{"formula": "Zr2Lu2O7 pyrochlore", "xc": "PBEsol", "remark": "doubtful", "hole mass (harmonic mean over directions) [m_e]": 1.171}
{"formula": "Cs2TeI6", "sg": "Fm-3m", "case": "+2% uniaxial strain along [111], other dimensions held", "xc": "LDA", "energy relative to the unstrained cell [meV/atom]": 1.404, "uniaxial stress, positive in tension [GPa]": 0.572}
{"formula": "Pt2Co3Si10 (platinum cobalt silicide)", "sg": "R-3m", "xc": "PBEsol", "volume [Å³ per atom]": 13.8}
{"formula": "Ba3Ti2SnO9 (barium titanium tin oxide)", "sg": "Cmmm", "case": "+2.4% uniaxial strain along [100], other dimensions held", "xc": "PBE", "remark": "doubtful", "hole mass (harmonic mean over directions) [m_e]": 1.276}
{"formula": "lanthanum niobate", "sg": "P-4m2", "expt.": "LaNbO4 (C2/c): volume 13.95 Å³/atom (diffraction)", "xc": "RPBE", "volume [Å³ per atom]": 13.2}
{"formula": "α-quartz silica", "sg": "P3_121", "case": "+1.5% biaxial strain in the (0001) plane", "xc": "PET-OMAD-S (machine-learned potential)", "energy relative to the unstrained cell [meV/atom]": 1.456, "mean in-plane stress, positive in tension [GPa]": 1.184}
{"formula": "Ti4C3", "sg": "R-3m", "case": "on the lattice of Al4C3", "xc": "r2SCAN", "density of states within about 0.2 eV of the Fermi level [states/eV per atom]": 0.679}
{"formula": "FePtNi6", "sg": "P4/mmm", "case": "-0.75% uniaxial strain along [001]", "xc": "PBE", "density of states within about 0.2 eV of the Fermi level [states/eV per atom]": 1.264, "spin polarisation near the Fermi level [%]": -66.42, "largest spin moment on one atom [μB]": 2.867, "energy relative to the unstrained cell [meV/atom]": 0.332, "uniaxial stress, positive in tension [GPa]": -1.154}
{"formula": "Li-Cd compound Li3Cd", "sg": "Fm-3m", "xc": "SCAN", "theoretical band gap [eV]": 0.00}
{"formula": "In2GaAlN4 (indium gallium aluminum nitride)", "sg": "P3m1", "case": "-1% biaxial strain in the (0001) plane", "xc": "GW (G0W0 from PBEsol)", "theoretical smallest direct gap [eV]": 1.082}
{"formula": "ZnCdSSe", "sg": "P3m1", "case": "+2% biaxial strain in the (0001) plane", "expt.": "Cd0.5Zn0.5S0.5Se0.5 (wurtzite, P63mc): band gap 2.43 eV (film, 300 K, optical transmission)", "xc": "rSCAN", "theoretical smallest direct gap [eV]": 1.531}
{"formula": "CsCl-type MnPd", "case": "-1.5% biaxial strain in the (110) plane", "xc": "PBEsol", "density [g/cm³]": 9.600, "mean distance to the nearest neighbour [Å]": 2.602, "shortest distance from Pd to its first shell of neighbours [Å]": 2.602, "longest distance from Pd to its first shell of neighbours [Å]": 2.653, "strain normal to the (110) plane [%]": 1.405}
{"formula": "ordered PbS0.75Se0.25", "sg": "Imm2", "xc": "LDA", "remark": "doubtful", "mean electron effective mass [electron masses]": 0.14}
{"formula": "CaAl2", "sg": "P6/mmm", "case": "started as P6/mmm", "xc": "PET-MAD-S 1.6 (machine-learned potential)", "elastic constant C44 [GPa]": 45.76, "Poisson's ratio (Hill average)": 0.176, "longitudinal speed of sound in a polycrystal [km/s]": 6.539, "transverse speed of sound in a polycrystal [km/s]": 4.101, "elastic Debye temperature [K]": 476.6}
{"formula": "silver chloride", "sg": "P6_3mc", "expt.": "AgCl (Fm-3m): bulk modulus 44.1 GPa (298 K, adiabatic)", "xc": "MACE-MPA-0+D3(BJ) (machine-learned potential)", "bulk modulus [GPa]": 36}
{"formula": "beta-zinc pyrovanadate", "sg": "C2/m", "expt.": "volume 12.71 Å³/atom (diffraction)", "xc": "PBE", "volume [Å³ per atom]": 13.0}
{"formula": "Zr3CN2", "sg": "Immm", "case": "+2% uniaxial strain along [001]", "xc": "PBEsol", "lattice constant a [Å]": 3.223, "lattice constant b [Å]": 4.569, "lattice constant c [Å]": 9.930, "density [g/cm³]": 7.124, "mean distance to the nearest neighbour [Å]": 2.284, "shortest distance from N to its first shell of neighbours [Å]": 2.284}
{"formula": "Li2TaAsO6", "sg": "P4/m", "xc": "PET-OMat-S (machine-learned potential)", "elastic constant C44 [GPa]": 88.52}
{"formula": "In2GaP2As", "sg": "P3m1", "xc": "r²SCAN+D3(BJ)", "volume [Å³ per atom]": 24.4}
{"formula": "AgTaO3", "sg": "R-3c", "expt.": "AgTaO3 (R3c): volume 12.10 Å³/atom (diffraction)", "xc": "CHGNet 0.3.0 (machine-learned potential)", "volume [Å³ per atom]": 12.5}
{"formula": "rock-salt indium nitride", "sg": "Fm-3m", "case": "-1.6% uniaxial strain along [001]", "expt.": "unstrained InN (phase not stated): band gap 0.7 eV (typical value)", "xc": "rSCAN", "theoretical band gap [eV]": 0.43}
{"formula": "Ba2NiMoSe6 (barium nickel molybdenum selenide)", "sg": "Fm-3m", "xc": "revTPSS", "net magnetic moment [μB per atom]": 0.18}
{"formula": "Ho2O2Se", "sg": "P-3m1", "xc": "LAK", "net magnetic moment [μB per atom]": 1.60}
{"formula": "HfZr2TiSe8 (hafnium zirconium titanium selenide)", "sg": "Pmm2", "xc": "PBEsol", "net magnetic moment [μB per atom]": 0.05}
{"formula": "Pt-Fe compound PtFe5", "sg": "Cmmm", "xc": "MACE-MPA-0 (machine-learned potential)", "formation energy [eV per atom]": -0.05}
{"formula": "Ge4S2SeTe", "sg": "Pm", "case": "+1% biaxial strain in the (001) plane", "xc": "LDA", "energy relative to the unstrained cell [meV/atom]": 1.184, "mean in-plane stress, positive in tension [GPa]": 1.035}
{"formula": "LaBiGa2O6 (lanthanum bismuth gallium oxide)", "sg": "P4/mmm", "case": "at 6 GPa", "xc": "PBE", "remark": "doubtful", "mean electron effective mass [electron masses]": 0.43}
{"formula": "Hf3Nb5N8 (hafnium niobium nitride)", "sg": "Pmm2", "xc": "PET-OMat-S (machine-learned potential)", "lowest optical phonon at the zone centre (negative if imaginary) [cm⁻¹]": 95.08}
{"formula": "YSc4InN6 (yttrium scandium indium nitride)", "sg": "Cm", "xc": "HSE03", "theoretical smallest direct gap [eV]": 1.412}
{"formula": "Zn-Al compound ZnAl", "sg": "Pm-3m", "xc": "WC", "density of states within about 0.2 eV of the Fermi level [states/eV per atom]": 0.359, "mean Fermi velocity [10⁵ m/s]": 16.71}
{"formula": "Ta3Zr3Sb2 (tantalum zirconium antimonide)", "sg": "Pmm2", "xc": "PBE", "volume [Å³ per atom]": 20.2}
{"formula": "GeSi2O6", "sg": "C2", "case": "-1.2% uniaxial strain along [001]", "xc": "HSE06@PBE", "theoretical band gap [eV]": 6.68}